K2GeAs2 (Ibam): theory against experiment

Volume: calculated: PET-MAD-S 1.6 (machine-learned potential) 30.99 Å³/atom; r²SCAN 30.88 Å³/atom; HSE06 31.2 Å³/atom; MACE-MPA-0+D3(BJ) (machine-learned potential) 29.87 Å³/atom; HSE06+D3 28.78 Å³/atom; PBEsol+D3(BJ) 28.56 Å³/atom; rev-vdW-DF2 30.62 Å³/atom; PBE 31.93 Å³/atom; MACE-MPA-0 (machine-learned potential) 31.39 Å³/atom; r2SCAN+rVV10 30.18 Å³/atom; PBEsol 30.25 Å³/atom; PET-OMAD-S (machine-learned potential) 30.27 Å³/atom | lab: 30.58 Å³/atom (diffraction)